crystal	space group	theory	average volume per atom [Å³/atom]	expt.
hexagonal La<sub>3</sub>AgSiSe<sub>7</sub>	P6<sub>3</sub>	r2SCAN+rVV10	25.7	volume = 24.16 Å³/atom (diffraction)
cubic TaPt<sub>3</sub>	Pm-3m	r2SCAN meta-GGA	15.7	TaPt3 (Pmmn): volume = 15.39 Å³/atom (diffraction)
tetragonal AgZnVO<sub>4</sub>	I-4	r2SCAN meta-GGA	15.2	-
orthorhombic Zn<sub>2</sub>(TeO<sub>3</sub>)Br<sub>2</sub>	Pccn	r2SCAN+rVV10	20.0	volume = 20.48 Å³/atom (293 K, diffraction)
orthorhombic Y<sub>2</sub>AlSi<sub>3</sub>	Imm2	DFT (PBEsol)	19.3	-
half-Heusler ScPtSb	F-43m	r2SCAN meta-GGA	21.4	-
orthorhombic YTeCl	Pmmn	HSE06+D3	31.4	-
tetragonal Sr<sub>2</sub>Zn<sub>5</sub>Si<sub>3</sub>	P4mm	r2SCAN meta-GGA	19.1	-